Computed values

## W2MoVS8 (Pmm2), Al substituting for W (site 2 of 2), 1 in 4
LDA results
density of states within about 0.4 eV of the Fermi energy: 0.357 states/eV per atom
total magnetization of the cell: 0.002 μB
maximum site-projected spin moment: 0.001 μB

## α-GeSe (Pnma), sheet, 2 layers
rev-vdW-DF2 results
IP: 4.73 eV
experimental value: GeSe (orthorhombic layered, Pnma): ionisation energy 5.48 eV (XPS)

## TlInS₂-II (R3̄m)
PBEsol results
lattice constant a: 3.842 Å
c-axis length: 21.96 Å
experimental value: a = 3.83, c = 22.23 Å (α-NaFeO2 type, normal conditions, quenched high-pressure phase)

## Ca₂Au₂Pb (100) (P4/mbm), 11.9 Å thick film
PBEsol results
surface energy γ: 0.88 J m⁻²

## YInScAlN4 (P2/m)
PW91 results
remark: doubtful: it includes the strain energy of another functional's geometry
mixing enthalpy with respect to P2/m Y₂ScAlN₄ and P2/m In₂ScAlN₄: -33.20 meV/atom

## K₂BiNbO₆ (Fm3̄m)
PBE results
formation enthalpy: -1.82 eV per atom

## ZnGeCSe (I212121), Ga substituting for Ge, under +3% of biaxial strain in the (100) plane (on the ordered crystal's own axes), 25% Ga
PBEsol results
remark: doubtful
average distance from the dopant site to its 2 nearest neighbors: 1.996 Å

## SnGeSb₄Te₈ (Cm), 2D sheet, 1 monolayer
r²SCAN+rVV10 results
calculated E_gap: 0.37 eV

## AlGa₅As₄Sb₂ (P1)
r²SCAN results
directional harmonic mean hole mass ⟨1/m_h*⟩⁻¹: 0.117 m₀
mixing enthalpy with respect to Imm2 Al₃As₂Sb and Imm2 Ga₃As₂Sb: -0.345 meV/atom

## NaLaO₂ (001) (I4₁/amd), 8.5 Å thick film
PBEsol results
surface energy γ: 0.54 J m⁻²

## BaCa₂As₂ (Cmc2₁)
PBEsol results
V/N: 30.1 Å³/atom

## GeSb₂SeTe₃, neutral tellurium vacancy (next to 3 Ge and 3 Sb) in a sheet, 28-site supercell
PBEsol results
remark: doubtful
CBM depth below vacuum: 5.41 eV

## tetradymite-type Sb₂SeTe₂, 2D sheet, 2L
HSEsol results
IP: 5.02 eV

## Hf₄Zr₂C₃N₃ (C2/m)
r²SCAN results
calculated E_gap: 0.00 eV

## CsRbO₂ (100) (Imm2), 6.3 Å thick film
HSE06@PBE results
CBM depth below vacuum: 1.11 eV

## Al₈P₄SbAs₃ (R3m)
SevenNet-l3i5 (machine-learned potential) results
formation enthalpy: -0.50 eV per atom

## Au₃CuSn₄ (C2/m)
SevenNet-l3i5 (machine-learned potential) results
compression modulus: 71 GPa

## InSbTe₃ (R3m), 2D sheet, 1 monolayer
PBEsol+D3(BJ) results
remark: doubtful
IP: 4.86 eV

## LaTaO₄ (010) (Cmc2₁), 7.5 Å thick film
PBE results
surface energy γ: 0.64 J m⁻²

## FePdSi4 (R-3m)
SevenNet-l3i5 (machine-learned potential) results
elastic tensor component C44: 37.46 GPa
ν_VRH: 0.440
polycrystalline longitudinal elastic wave velocity v_l: 5.499 km/s
transverse acoustic velocity v_T in polycrystalline form: 1.805 km/s
Debye temperature from elastic constants: 252.3 K

## PbSiGeC (I2₁2₁2₁)
optB88-vdW results
remark: doubtful: it includes the strain energy of another functional's geometry
formation enthalpy: 0.59 eV per atom

## PbSi₂N₄ (I4̄2d), aluminum-for-lead substitution, site fraction 1/4
PBE results
total magnetization of the cell: 1.001 μB
maximum site-projected spin moment: 0.061 μB

## Ca₂NH (P3̄m1)
LDA results
calculated E_gap: 1.57 eV

## Nb₂MoSi₆ (C222)
optB88-vdW results
density of states within about 0.4 eV of the Fermi energy: 0.308 states/eV per atom